DFT results

Task: estimate the r2SCAN result for LaS4Sc2(023) (No. 63).
Answer: work function 3.93 eV

Q: What does r2SCAN give for B2Cr3(221) (No. 127)?
A: The work function is 4.48 eV.

Task: estimate the r2SCAN result for AcGe3(301) (No. 139).
Answer: work function 3.56 eV

Q: What does r2SCAN give for the (123) surface of La3Ni2Cu9 (Immm) (no spin)?
A: The work function is 3.33 eV.

Q: What does r2SCAN give for Pt5SiY(113) (No. 123)?
A: The work function is 4.90 eV.

Task: estimate the r2SCAN+D4 result for Cu2HO3SSeY2(0001) (No. 166).
Answer: work function 1.62 eV

Task: estimate the r2SCAN result for Ac(110) (No. 225).
Answer: work function 2.88 eV

Q: What does r2SCAN+rVV10 give for the (001) surface of IrS2 (Pnma)?
A: The work function is 6.00 eV.

Q: What does PBEsol give for P2SnZn(0001) (No. 164)?
A: The work function is 5.75 eV.

Q: What does r2SCAN give for Al4CoGaZr(112) (No. 123) (no spin)?
A: The work function is 4.58 eV.

Task: estimate the r2SCAN result for Re4Si6W3Zr5(110) (No. 38).
Answer: work function 3.61 eV

Task: estimate the r2SCAN result for the (001) surface of ScTiNiSi2 (C2/m) (no spin).
Answer: work function 3.40 eV

Task: estimate the r2SCAN+rVV10 result for S2Ta(100) (No. 40).
Answer: work function 6.06 eV
Experiment gives S2Ta (P63/mmc) a work function of 5.6 eV.

Task: estimate the r2SCAN+rVV10 result for N2Sc2Zr(0001) (No. 164).
Answer: work function 4.56 eV

Q: What does r2SCAN give for KO4Rh2(010) (No. 59)?
A: The work function is 1.38 eV.

Q: What does r2SCAN+rVV10 give for C2La10N5O3(31-4) (No. 12)?
A: The work function is 1.72 eV.